First-principles data

## As2Ca2Zn [I4/mmm]
TASK results
directionally averaged hole effective mass (harmonic mean): 0.411 mₑ

## InN2Sc [P-4m2]
PW91+SOC results
effective mass of electrons: 0.27 mₑ

## CaCd2Sb2 [P-3m1]
PET-OMAD-S (machine-learned potential) results
stiffness matrix element C44: 12.05 GPa
Poisson's ratio ν_H in the Hill approximation: 0.316
longitudinal acoustic velocity (polycrystalline average): 3.349 km/s
polycrystalline shear wave velocity: 1.736 km/s
Debye temperature Θ_D from the average sound velocity: 190.9 K

## MgO2Zn [P3m1], +1.5% (0001) biaxial strain, out-of-plane dimension fixed
RPBE results
calculated min. direct gap: 1.850 eV
experiment: MgO2Zn (alloy, P63mc): band gap 4.5 eV (film)